First-principles data

We ran DFT-PBE on YLuSi2O7 [C2] (+0.75% uniaxial strain along [010]) and found that its volume is 13.1 A^3/atom.
When RuNiGe$_{2}$ [P2$_{1}$, monoclinic] is calculated with DFT-r2SCAN, the volume is 13.4 A^3/atom.
When GaAl$_{2}$BP$_{4}$ [Pmm2, orthorhombic] is calculated with DFT-PBEsol, the volume is 17.9 A^3/atom.
We ran DFT-PBEsol on Hf$_{6}$CN$_{5}$ [P$\bar{3}$m1, trigonal] and found that its volume is 11.5 A^3/atom.
When Ti2PtPdSi4 [Pm] is calculated with MACE-MPA-0 (machine-learned potential) (remark: doubtful: it relaxed to a cell whose proportions differ from the given one's by over 8%), the volume is 15.7 A^3/atom.
When CoCuAl$_{4}$ [P4/mmm, tetragonal] is calculated with MACE-MPA-0 (machine-learned potential), the volume is 15.5 A^3/atom.
When In2Ga3AlAs6 [P3m1] (-0.5% biaxial strain in the (0001) plane) is calculated with DFT-r2SCAN, the volume is 24.5 A^3/atom.
When RuCoIrSi6 [P3m1] is calculated with PET-OMat-S (machine-learned potential), the volume is 14.6 A^3/atom.
We ran r2SCAN+D3(BJ) on LiAgF$_{4}$ [P2$_{1}$/c, monoclinic] and found that its volume is 12.6 A^3/atom.
When HfZr$_{2}$CN$_{2}$ [C2/c, monoclinic] is calculated with PET-OMAD-S (machine-learned potential), the volume is 12.0 A^3/atom.
When Sr2TiZrO6 [P4/mmm] is calculated with PBE+U, the volume is 13.5 A^3/atom.
We ran DFT-PBEsol on potassium hexachlorostannate (K$_{2}$SnCl$_{6}$) [Fm$\bar{3}$m, cubic] (at 1 GPa) and found that its volume is 25.7 A^3/atom. Experimentally, K2SnCl6 (Fm-3m) at ambient pressure has a volume of 27.64 Å³/atom (diffraction).
We ran DFT-PBE on Sn2Si4CGe5 [Cm] (at 4 GPa) and found that its volume is 20.9 A^3/atom.
When WMoSe$_{4}$ [P$\bar{6}$m2, hexagonal] is calculated with rev-vdW-DF2, the volume is 20.6 A^3/atom.
When Ba3Sn2O7 [I4/mmm] is calculated with DFT-r2SCAN, the volume is 15.5 A^3/atom.
We ran GFN1-xTB (tight binding) on AlB$_{3}$N$_{3}$P [P3m1, trigonal] (at 1.5 GPa) and found that its volume is 8.5 A^3/atom.
We ran SevenNet-l3i5 (machine-learned potential) on MgSnCd$_{2}$O$_{4}$ [C2/m, monoclinic] (at 12 GPa) and found that its volume is 12.2 A^3/atom.
When ilmenite TiFeO$_{3}$ [R$\bar{3}$, rhombohedral] ((0001) in-plane biaxial strain of -2.4%) is calculated with DFT-PBE, the volume is 10.3 A^3/atom. In the lab, unstrained TiFeO3 (R-3) shows a volume of 10.53 Å³/atom (diffraction).
When Ga2Al3P3As2 [R3m] (+0.75% uniaxial strain along [0001]) is calculated with MACE-MPA-0 (machine-learned potential), the volume is 21.9 A^3/atom.
When FeCoB [Fmmm, orthorhombic] is calculated with DFT-PBEsol, the volume is 8.5 A^3/atom.
We ran DFT (LDA) on SiGe [Pmma, orthorhombic] ((100) in-plane biaxial strain of -1%) and found that its volume is 20.3 A^3/atom.
We ran EAM (force field) on PtAu [P4/mmm, tetragonal] ((110) in-plane biaxial strain of -0.5%) and found that its volume is 17.0 A^3/atom.
We ran SCAN on La$_{2}$WMoN$_{6}$ [Pmm2, orthorhombic] (at 10 GPa) and found that its volume is 12.4 A^3/atom.
We ran DFT-PBE on fluorite cadmium fluoride [Fm$\bar{3}$m, cubic] and found that its volume is 13.8 A^3/atom. In experiments on CdF2 (Fm-3m), the volume is 13.03 Å³/atom (diffraction).